formula & space group & system & method & remark & result & experimental value \\
\hline
willemite-II Si3N4 & I-43d & neutral N vacancy, 28-atom cell, N-rich & GGA-PBE & - & formation energy E$_f$ 5.16 eV & - \\
rutile GeO$_2$ & - & In$_\text{Ge}$ center, 12.5% In & GGA-PBEsol & - & unit cell dimension a 4.501 Å; lattice parameter c 2.932 Å; mean dopant–neighbour distance over the 6 closest atoms 2.077 Å; per-atom volume change ΔV/V$_0$ 5.069 % & - \\
(100) ordered SrZr$_{0.5}$Ti$_{0.5}$O$_3$ surface & I4/m, no. 87 & 8.4 Å film & GGA-PBEsol & - & average nearest-neighbor distance ⟨d$_{NN}$⟩ 2.038 Å; distance between the top and bottom atomic planes of the slab 7.617 Å; shortest interatomic contact 1.757 Å & - \\
Sn$_2$CuAg$_5$ & Pm, no. 6 & Cd$_\text{Sn}$ center (site 4 of 4), 25% Cd & r²SCAN+D3(BJ) & - & electronic density of states near the Fermi level (within about 0.4 eV) 0.282 states/eV per atom & - \\
zinc-blende GaSb & F-43m & (110) surface, 6.6 Å film & GGA-PBE & - & VBM depth below vacuum 4.59 eV & ionisation energy = 4.91 eV ((110) face) \\
(11-20) AgCd surface & P-6m2, no. 187 & 7.5 Å film & PBE+D3 & doubtful & electronic density of states near the Fermi level (within about 0.2 eV) 0.422 states/eV per atom & - \\
ordered CaAs$_{2.5}$P$_{0.5}$ & Cm, no. 8 & - & LDA & doubtful: it includes the strain energy of another functional's geometry & E$_f$ -0.59 eV per atom & - \\
ordered Sn$_{0.2}$Si$_{0.8}$C & R3m, no. 160 & neutral Li$_\text{i}$ center, 30-atom cell & HSE & doubtful & calculated maximum bandgap in the neighbourhood of the Fermi energy 0.940 eV; total spin magnetic moment of the cell 1 μ_B & - \\